DFT results

- (0 0 1)-oriented SnIn₂ surface (space group C2/m, No. 12), film 6.5 angstroms in thickness: BEEF-vdW workfunction 4.30 eV
- AlB2-type VB2 (space group P6/mmm): LDA DOS within ~0.4 eV of EF 0.399 states/eV per atom
- SnGeO₃ (space group P2₁/c, No. 14): rev-vdW-DF2 theoretical largest energy gap near the Fermi level 1.798 eV, theoretical highest occupied to lowest unoccupied eigenvalue gap 1.798 eV
- Pt₂WTa₅ (space group P-4m2, No. 115): PBEsol ΔHf -0.35 eV atom⁻¹
- SnPd₅Se (space group P4/mmm, No. 123), neutral selenium vacancy (VSe), 28 atoms per supercell, pure elements as reference: WC (remark: doubtful: it includes the strain energy of another functional's geometry) energy of formation 1.65 eV
- Al₆Cu₂Mo₃Nb (space group P3m1, No. 156): r²SCAN ΔHf -0.31 eV atom⁻¹
- CsCuF3 (space group P4/mbm), (100) surface, 9.7 Å film: r²SCAN nearest-neighbor distance averaged over all atoms 2.088 Å, geometric slab thickness excluding atomic radii 8.591 Å, smallest interatomic separation 1.811 Å
- BaTiO3 (space group C2221), H substituting for O (site 5 of 5), 1 in 18: r2SCAN+D3(BJ)-ATM theoretical largest energy gap near the Fermi level 2.406 eV, theoretical highest occupied to lowest unoccupied eigenvalue gap 0.000 eV [expt.: undoped BaTiO3 (perovskite, P4mm): band gap = 3.3 eV (approximate)]
- (0 0 1)-oriented Ga-III surface (space group I4/mmm, No. 139), film 11.2 angstroms in thickness: HSE12s (remark: doubtful: it includes the strain energy of another functional's geometry) E_surf 0.47 J/m2 [expt.: Ga (Cmce): mean surface energy = 0.77 J/m² (293 K)]
- (1 1 0)-oriented InPdCa₂ surface (space group P4/mmm, No. 123), film 7.4 angstroms in thickness: PBEsol E_surf 0.82 J/m2
- Co₂ZnO₄ (space group I4₁/amd, No. 141): r2SCAN0 theoretical largest energy gap near the Fermi level 5.245 eV, theoretical highest occupied to lowest unoccupied eigenvalue gap 5.245 eV [expt.: Co2ZnO4 (Fd-3m): band gap = 1.3 eV (film, x-ray photoemission and absorption with optical spectroscopy)]
- (11-20)-oriented PdNaO₆I surface (space group P312, No. 149), film 10.3 angstroms in thickness: WC (remark: doubtful: the gap is so narrow that the bands may be crossed or inverted) theoretical VBM–CBM gap 0.07 eV
- (1 1 0)-oriented AlZnY₂ surface (space group P4/mmm, No. 123), film 10.0 angstroms in thickness: PBEsol E_surf 1.24 J/m2
- SrGeP2 (space group I-42d), La substituting for Sr, 1 in 8: r²SCAN cell parameter a 6.964 Å, lattice parameter c 7.978 Å, mean distance between the dopant and its 4 nearest neighbours 3.002 Å, volume change per atom -0.530 %
- ZnPt₃Ca₂ (space group R-3m, No. 166): optB88-vdW DOS within ~0.4 eV of EF 0.367 states/eV per atom
- ZnMoZrHf (space group P4mm, No. 99), zirconium-site titanium (TiZr), 1/8 substitution: PBEsol energy of substitution 0.06 eV
- La4Ti3O12 (space group R-3), Au substituting for Ti (site 1 of 2), 1 in 6: r²SCAN theoretical largest energy gap near the Fermi level 0.783 eV, theoretical highest occupied to lowest unoccupied eigenvalue gap 0.783 eV [expt.: undoped La4Ti3O12 (R-3): band gap = 3.95 eV (powder, diffuse reflectance onset)]
- MoWTaSe₆ (space group Cm, No. 8), nanosheet, 1-layer-thick film: r2SCAN-L workfunction 5.28 eV
- VPt7 (space group I4/mmm), (100) surface, 5.8 Å film: r²SCAN nearest-neighbor distance averaged over all atoms 2.693 Å, geometric slab thickness excluding atomic radii 3.832 Å, smallest interatomic separation 2.661 Å
- Pt₂Nb₃TiTa₂ (space group C2, No. 5): HSE06 DOS within ~0.4 eV of EF 0.545 states/eV per atom
- InZr₂ (space group Cmcm, No. 63): N12 theoretical VBM–CBM gap 0.00 eV
- hexagonal SnTi₃: HSE12s DOS within ~0.4 eV of EF 0.835 states/eV per atom
- CrCuS₂ (space group R3m, No. 160), neutral chromium vacancy (VCr), 28-atom supercell: r²SCAN (remark: doubtful: the moment doesn't fit the electron count, so bands are partly filled on this k-mesh) M_tot per cell 15.15 μ_B, max. atomic spin moment ms 2.913 μ_B
- Hf4NiSi (space group I422), Mn substituting for Ni, 1 in 4: HISS (remark: doubtful: the average over energy may be far from the value at the Fermi level itself, and can even change the other way) DOS within ~0.4 eV of EF 0.643 states/eV per atom
- BaCu2S2 (space group Pnma), neutral Ba vacancy, 40-atom cell: PBEsol theoretical largest energy gap near the Fermi level 1.010 eV, theoretical highest occupied to lowest unoccupied eigenvalue gap 0.000 eV [expt.: undoped BaCu2S2 (α, Pnma): band gap = 2.3 eV]
- monoclinic Nb₆C₅ (space group C2/m, No. 12): HSE06 DOS within ~0.4 eV of EF 0.284 states/eV per atom
- CeKSiS₄ (space group P2₁/m, No. 11): HSE06 theoretical highest occupied to lowest unoccupied eigenvalue gap 3.112 eV, max. atomic spin moment ms 0.983 μ_B
- CuAlGe (space group F-43m), neutral Cu-on-Ge antisite, 24-atom cell: HSE06 DOS within ~0.4 eV of EF 0.237 states/eV per atom
- Ni₃CaSi₂ (space group P6/mmm, No. 191), silicon-site zinc (ZnSi), 1/12 substitution: PET-OMat-S (machine-learned potential) energy of substitution 0.81 eV
- (1 0 0)-oriented GaS surface (space group Pnnm, No. 58), film 10.4 angstroms in thickness: AM05 E_vac − E_CBM 3.94 eV
- GaRuSr₄O₈ (space group Cmmm, No. 65): PBEsol (remark: not the ground state) max. atomic spin moment ms 1.577 μ_B
- CoZr₃Ge₂ (space group Pnma, No. 62): PET-OMat-S (machine-learned potential) isotropic shear modulus μ (Hill approximation) 41.97 GPa, Young's modulus (Voigt–Reuss–Hill average) 113.3 GPa, ν_VRH 0.350, vL (polycrystal) 5.038 km s⁻¹, transverse acoustic velocity vT in polycrystalline form 2.421 km s⁻¹, elastic-constant Debye temperature TD 306.6 K